{"compound": "SiO2", "space_group": "P6422", "method": "LDA", "atomic volume [Å³ per atom]": 13.4, "expt.": "volume = 13.23 Å³/atom (diffraction)"}
{"compound": "Hf3TiSi8", "space_group": "C222", "system": "biaxially strained by +1% in the (001) plane", "method": "PBE", "electronic DOS in a window of about ±0.4 eV centered on the Fermi energy [states/eV per atom]": 0.336, "strain-induced change in total energy [meV per atom]": 3.274, "mean biaxial stress (tension positive) [GPa]": 3.340}
{"compound": "La2RuAlO6", "space_group": "P4/mmm", "system": "under an applied pressure of 4.5 GPa", "method": "PBEsol", "lattice constant a [Å]": 3.827, "unit-cell parameter c [Å]": 7.639, "mass density [g cm⁻³]": 7.448, "mean nearest-neighbor separation [Å]": 2.043, "distance from aluminum to the closest atom in its first coordination shell [Å]": 1.828, "d_max from Al to its first coordination shell [Å]": 1.914}
{"compound": "Pt6AgZn", "space_group": "P4/mmm", "method": "PBEsol", "lattice constant a [Å]": 3.909, "unit-cell parameter c [Å]": 7.805, "mass density [g cm⁻³]": 18.71, "mean nearest-neighbor separation [Å]": 2.733, "distance from platinum to the closest atom in its first coordination shell [Å]": 2.723, "d_max from Pt to its first coordination shell [Å]": 2.802}
{"compound": "HfTiSe4", "space_group": "Pc", "method": "PBEsol", "remark": "doubtful: the gap is so narrow that the bands may be inverted", "average electron effective mass [m_0]": 1.71}
{"compound": "alpha-PbO", "space_group": "P4/nmm", "system": "-1% biaxial strain in the (001) plane", "method": "rev-vdW-DF2", "perpendicular strain ε_⊥ along the (001) normal [%]": 1.611}
{"compound": "WMoS2Se2", "space_group": "P-6m2", "system": "biaxially strained by -3% in the (0001) plane", "method": "HSE06@PBE", "computed electronic band gap [eV]": 1.34, "expt.": "WMoS2Se2 (alloy, P63/mmc): optical gap = 1.74 eV (nanostructure, UV-Vis absorbance)"}
{"compound": "HfZr2VN4", "space_group": "C2/m", "method": "PET-OMat-S (machine-learned potential)", "Hill shear modulus [GPa]": 127.4, "Young's modulus (Voigt–Reuss–Hill average) [GPa]": 324.3, "Hill-averaged Poisson ratio": 0.273, "longitudinal sound speed in the polycrystalline material [km/s]": 6.892, "S-wave velocity of the polycrystalline material [km/s]": 3.853, "elastic Debye temperature θ_D [K]": 568.8}
{"compound": "boron nitride (BN)", "space_group": "P63/mmc", "system": "under biaxial strain of +1% in the (0001) plane, other dimensions fixed", "method": "GLLB-SC", "remark": "doubtful", "hole effective mass m_h* harmonically averaged over directions [m_0]": 2.022}
{"compound": "alpha-LiAlO2", "space_group": "R-3m", "system": "+1% biaxial strain in the (11-20) plane", "method": "GW (G0W0 from PBE)", "computed minimum vertical band gap [eV]": 9.554}
{"compound": "pyrochlore Lu2V2O7", "space_group": "Fd-3m", "method": "PBE+U", "lattice constant a [Å]": 9.980, "expt.": "a = 9.937 Å (powder XRD)"}
{"compound": "Ga3PSb2", "space_group": "I-4m2", "system": "lattice fixed to that of Ga3AsSb2", "method": "PBEsol", "Hill shear modulus [GPa]": 34.22, "Young's modulus (Voigt–Reuss–Hill average) [GPa]": 83.41, "elastic stiffness coefficient c11 [GPa]": 99.70, "elastic stiffness coefficient c12 [GPa]": 15.51, "elastic stiffness coefficient c13 [GPa]": 33.06, "elastic stiffness coefficient c33 [GPa]": 82.29}